Calculated properties

* tantalum monosulfide (TaS) (I4_1md): DFT-PBEsol volume 15.0 Å³ per atom
* InAl2GaAs2P2 (Cm): PET-MAD-S 1.6 (machine-learned potential) volume 22.9 Å³ per atom
* germanium diphosphide (GeP2) (Pa-3): DFT-PBEsol volume 17.4 Å³ per atom
* Sr4TaNbN2O6 (Amm2): DFT-PBEsol volume 14.6 Å³ per atom
* ZnHgV2O7 (C2), C2 chemical order, 100% hetero-pairs: PET-MAD-S 1.6 (machine-learned potential) volume 13.1 Å³ per atom
* In2ZrSe3 (P2_1/m), biaxial ε∥ = +2.4%, (010) plane: r²SCAN+rVV10 volume 28.3 Å³ per atom
* SrCrO2 (P4/mmm): DFT-PBEsol (remark: not the ground state) volume 13.3 Å³ per atom
* cubic perovskite barium bismuth oxide, external pressure of 8 GPa: DFT-PBEsol volume 15.6 Å³ per atom [experiment: BaBiO3 (C2/m) at ambient pressure: volume = 16.42 Å³/atom (diffraction)]
* SnPt4S7Se3 (P3m1): r²SCAN+D3(BJ) volume 20.1 Å³ per atom
* Cd2Sn2STe3 (P4/mmm): SCAN volume 27.8 Å³ per atom
* FeAlSn (I4mm): DFT-r2SCAN volume 15.5 Å³ per atom
* Hf2Zr6ON (Fm-3m): DFT-PBEsol volume 18.1 Å³ per atom